First-principles data

When Al7PSb6 [I-4m2] is calculated with SCAN, the computed largest spacing between adjacent energy levels near the Fermi level is 1.092 eV and the computed energy separation between the highest filled and lowest empty states is 1.092 eV.
We ran r2SCAN+rVV10 on a neutral O interstitial in SrBeAsH [P4/nmm] (32-atom cell) and found that its computed largest spacing between adjacent energy levels near the Fermi level is 1.417 eV and its computed energy separation between the highest filled and lowest empty states is 1.417 eV.
We ran HSE06 hybrid DFT on N replacing O (site 2 of 3) in monoclinic RbSO2H [C2/m, No. 12] (sublattice concentration 1/16) (remark: doubtful) and found that its computed largest spacing between adjacent energy levels near the Fermi level is 2.181 eV.
We ran HSE06 hybrid DFT on neutral antisite Au on the Cs sublattice in monoclinic Cs2AuCuSe2 [C2/m, No. 12] (36-atom supercell) and found that its computed largest spacing between adjacent energy levels near the Fermi level is 2.529 eV and its computed energy separation between the highest filled and lowest empty states is 2.529 eV.
We ran r2SCAN+rVV10 on S replacing F (2-fold site) in monoclinic YCoF5 [C2/c, No. 15] (sublattice concentration 1/20) and found that its computed largest spacing between adjacent energy levels near the Fermi level is 0.889 eV and its computed energy separation between the highest filled and lowest empty states is 0.690 eV.
When S replacing N in tetragonal LiMgBN2 [I-4m2, No. 119] (sublattice concentration 1/18) is calculated with rVV10, the computed largest spacing between adjacent energy levels near the Fermi level is 2.228 eV and the computed energy separation between the highest filled and lowest empty states is 0.000 eV.
When neutral antisite Sc on the Mo sublattice in rhombohedral MgSc2MoO6 [R3, No. 146] (40-atom supercell) is calculated with HISS, the computed largest spacing between adjacent energy levels near the Fermi level is 1.981 eV, the computed energy separation between the highest filled and lowest empty states is 0.000 eV, the M_tot per cell is 5 Bohr magnetons and the largest atomic spin magnetic moment is 1.037 Bohr magnetons.
When Se replacing Cd in wurtz-stannite Ag2CdSiS4 (sublattice concentration 1/4) is calculated with RS-DDH, the computed largest spacing between adjacent energy levels near the Fermi level is 2.492 eV and the computed energy separation between the highest filled and lowest empty states is 2.492 eV. Experimentally, undoped Ag2CdSiS4 (Pmn21) has a band gap of 2.56 eV (powder, diffuse reflectance).